* Th2Fe2Ge2N (C2/m): DFT (r2SCAN) magnetic moment per atom 0.75 μB per atom
* ErAgTe2 (P-421m), (102) surface: DFT (r2SCAN) surface formation energy 0.44 J m-2
* CdGaSbS (Pca21): HSE06+D3 magnetic moment per atom 0.00 μB per atom
* SnSi2O6 (C2/c): DFT (r2SCAN) ρ_calc 4.12 g/cm³, energy relative to competing phases 52 meV per atom, cohesive energy 5.88 eV per atom
* TaReSi (P-62m), (11-20) surface: r2SCAN+rVV10 surface formation energy 2.74 J m-2
* Nb3Si2 (P4/mbm): DFT (r2SCAN) bulk modulus K 203 GPa
* Zn4Si2O7(OH)2·H2O (Imm2): G0W0@r2SCAN (with r2SCAN's spin-orbit coupling added) theoretical smallest direct gap from G0W0 with spin-orbit coupling 6.79 eV, theoretical difference between the direct and fundamental band gaps (G0W0+SOC) 0.26 eV
* MgAg7Zn4 (P-1), (120) surface: DFT (r2SCAN) surface formation energy 0.92 J m-2
* Na4WO5 (P-1): r2SCAN+rVV10 atomic volume 11.7 Å³ per atom
* zinc blende boron nitride: DFT (r2SCAN) modulus of rigidity 403 GPa, Young's modulus E 901 GPa; vs experimental value: shear modulus 410 GPa (zincblende, ceramic, resonance ultrasound spectroscopy with micromechanics correction), Young's modulus 850 GPa (cubic, ceramic, 298 K)
* TlBi3Si6O18 (P3), no spin: r2SCANh atomic volume 13.5 Å³ per atom
* KCuZnTe2 (I-4m2): hybrid DFT (HSE06) theoretical smallest valence-to-conduction band separation at the same k-point 1.94 eV, theoretical Eg (with SOC) 1.64 eV